According to DFT-r2SCAN, Ba2ThCu2S5 (C2/m) has a lattice constant a of 13.66 Å, a lattice constant b of 4.129 Å and a lattice constant c of 9.438 Å. In the lab, it shows a = 13.562, b = 4.116, c = 9.355 Å (100 K, X-ray diffraction, on the paper's own axes).
According to DFT-r2SCAN, the neutral gallium vacancy (site 2 of 3) in In₂Ga₃P₄As (Cm) (30-atom simulation cell) has a mean outward shift of the defect site's first shell of neighbours of -0.106 Å and a largest shift of a host atom of 0.144 Å.